Simulation summary

Compound; Symmetry; Case; Method; Remark; Result; experiment
BeAlSiO3N; P6_3/m; -; HSE06 hybrid DFT; -; calculated band gap 6.47 eV; -
LaAlN2; P3_121; -; r2SCAN meta-GGA; -; "hydrostatic piezoelectric coefficient 0.0 pC/N; largest piezoelectric shear coefficient 9.9 pC/N; largest coupling of a shear thickness vibration 4.5 %"; -
Na2SnBi3; Pmn2_1; -; r2SCAN+rVV10; -; formation energy -0.18 eV per atom; -
Ti6O9(BO3)N; P-6; -; r2SCAN meta-GGA; -; "largest coupling of a longitudinal thickness vibration 0.0 %; largest longitudinal piezoelectric strain coefficient 0.7 pC/N; largest longitudinal piezoelectric stress coefficient 0.10 C/m²; largest transverse coefficient e31,f of a clamped film 0.14 C/m²; largest longitudinal piezoelectric voltage coefficient 3.4 mV m/N; largest harvesting figure e31,f²/ε 0.1 GPa"; -
molybdenite (molybdenum disulfide); P6_3/mmc; temperature: 300; r2SCAN+rVV10; -; "lattice thermal conductivity in its best direction at 300 K by the Boltzmann equation in r2SCAN 98.85 W/(m K); mean lattice thermal conductivity with one isotope of each element at 300 K by the Boltzmann equation in r2SCAN 80.70 W/(m K); share of the heat-carrying phonons' scattering that is by four-phonon collisions at 300 K by the Boltzmann equation in r2SCAN 2.7 %; free path beyond which half of the heat is carried at 300 K by the Boltzmann equation in r2SCAN 156.5 nm; lattice thermal conductivity along a at 300 K by the Boltzmann equation in r2SCAN 98.85 W/(m K); lattice thermal conductivity along b at 300 K by the Boltzmann equation in r2SCAN 98.85 W/(m K)"; thermal conductivity = 105 W/(m K) (in the basal plane, 295 K, beam-offset time-domain thermoreflectance)
(101) ordered In0.5Ga0.5S surface; Pnma; -; r2SCAN+rVV10; -; surface energy 0.57 J/m²; -
D022 NbGa3; -; -; r2SCAN meta-GGA; -; volume 15.7 Å³ per atom; volume = 15.69 Å³/atom (diffraction)
Hf3TiN4; Pm-3m; -; r2SCAN meta-GGA; -; volume 11.2 Å³ per atom; -
ordered PbHf0.75Ti0.25O3; Pm; -; G0W0 with the Bethe-Salpeter equation (from r2SCAN); only a ceiling; calculated binding energy of the exciton that the optical gap counts 0.39 eV; -
(103) Hf3BN2 surface; Immm; -; r2SCAN meta-GGA; -; work function 3.19 eV; -
BeGeAs2; I-42d; -; DD-r2SCANH with spin-orbit coupling; -; calculated band gap 1.21 eV; -
ReOsGaGe2; I4mm; -; r2SCAN+rVV10, with independent particles; -; "film's extinction coefficient k at 193 nm 2.78; film's refractive index n at 193 nm 2.80; thickness for an optical density of 3 at 193 nm 36 nm"; -
CdV4O11; C2/m; (100) surface; r2SCAN meta-GGA; -; ionization potential 8.79 eV; -
inverse trirutile V2WO6; -; -; r2SCAN meta-GGA; -; volume 10.5 Å³ per atom; volume = 10.54 Å³/atom (diffraction)
(211) Ni7O8 surface; Fm-3m; -; r2SCAN meta-GGA; -; surface energy 1.94 J/m²; -
LuHfB4; P6/mmm; -; r2SCAN meta-GGA; -; "spin polarisation of the current, negative for the minority spin 0.00 %; lowest plasma frequency of any direction 5.57 eV; highest plasma frequency of any direction 5.79 eV; resistivity times mean free path 12.5 10⁻¹⁶ Ω m²; resistivity times mean free path, along the best axis 12.0 10⁻¹⁶ Ω m²; resistivity times mean free path, along the worst axis 13.5 10⁻¹⁶ Ω m²"; -
LiBeP; P6_3mc; start: r²SCAN, carriers: both; G0W0@r2SCAN; -; "electron mass by G0W0, in the lightest direction 0.29 mₑ; electron mass by G0W0, in the heaviest direction 4.25 mₑ; assured density-of-states mass of the electrons by G0W0 2.37 mₑ; complexity factor of the electrons by G0W0 13.4; assured complexity factor of the electrons by G0W0 13.4; hole mass by G0W0, in the lightest direction 0.14 mₑ"; -
La4BiSe3; Pm-3m; -; r2SCAN+rVV10; -; "least plasma energy over polarisations 4.26 eV; ratio of the second-greatest to the greatest of the three principal plasma energies 1; share of sunlight that a flat surface absorbs 56 %; transmittance of daylight through a film 200 nm thick 1 %; plasmonic quality −ε1/ε2 at 555 nm 0.00; reflectance at 555 nm 24 %"; -
SrMgCd2O4; Pmn21; -; r2SCAN meta-GGA; -; bulk modulus 94 GPa; -
ordered W0.75Mo0.25S2; P-6m2; -; HSE06 hybrid DFT; -; "calculated least direct gap 1.87 eV; calculated band gap with spin-orbit coupling 1.28 eV"; W0.75Mo0.25S2 (alloy, P63/mmc): band gap = 2.27 eV (1 layer, 300 K, scanning tunnelling spectroscopy)
AlSi2C4P; I-42m; -; r2SCAN meta-GGA; -; net magnetic moment 0.00 μB per atom; -
Cu(BF4)F; P-1; -; r2SCAN+U+rVV10; -; "largest atomic moment 0.80 μB; magnetisation 0.00 T; lead of parallel spins over the best other order -12 meV per magnetic atom"; -
fluorite-type nickel disilicide; -; gap: HSE06; an index that was given by hand; with an index that was given by hand; "mask's difference in best focus between two pitches 6.0 nm; thickness for an optical density of 3 at 193 nm 46 nm; contrast of the mask's dense lines 97.9 %; film's refractive index n at 193 nm 2.80; film's extinction coefficient k at 193 nm 2.20"; -
GaO; Imm2; (001) surface; r2SCAN meta-GGA; may be polar; surface energy 1.12 J/m²; -